BaLaZr₃Os₂SnS in #129 | DFT-r2SCAN | density: 7.92 g/cm³ | energy above competing phases: 17 meV/atom | cohesive energy: 6.09 eV/atom | states at Fermi level: 0.36 per eV per atom
RbBa₄O₄ in #129 | DFT-r2SCAN | shear modulus: 13 GPa | Young's modulus: 33 GPa
Heusler Ni₂MnAl | DFT-r2SCAN | energy of formation: -0.50 eV per atom [experiment: Ni2MnAl (alloy, Pm-3m): formation enthalpy -128 kJ/mol (high-temperature direct reaction calorimetry)]
Ti₁₂Co₁₄Al₃₃ in #123, pH: 7 | a Pourbaix diagram (r²SCAN, with tabulated energies of ions and oxides) | driving force to decompose in water at pH 7 and 0 V: 2.94 eV per atom | share of its atoms other than O and H that dissolve or leave as gas at pH 7 and 0 V: 14 % | volume of the solids with oxygen that it turns into at pH 7 and 0 V, over its own: 2.6
CuAlTe₂ in #29 | r²SCAN+rVV10 | net moment: 0.00 μB per atom
AgInSiSe₄ (100) in #82 | DFT-r2SCAN | surface energy: 0.37 J/m²
NaGdGe38Se8S32 in P-1 | DFT-r2SCAN | energy of formation: -0.24 eV per atom
Sr₂GeSiP₄ in #82 | HSEsol | net moment: 0.00 μB per atom
HfTe4 in P4/mcc, (210) surface | r²SCAN+rVV10 | surface energy: 0.39 J/m²
BiAuO₂ in #71 | DFT-r2SCAN | volume: 17.9 Å³ per atom
corundum-type Ga₂O₃ (0001), on: cation | DFT-r2SCAN (remark: with the H2O split) | adsorption energy of H2O on a metal or metalloid ion: -1.25 eV | adsorption energy of H2O on a metal or metalloid ion less that of NH3: 0.14 eV
Li₇CaBi in #156 | r²SCAN+rVV10 | volume: 22.1 Å³ per atom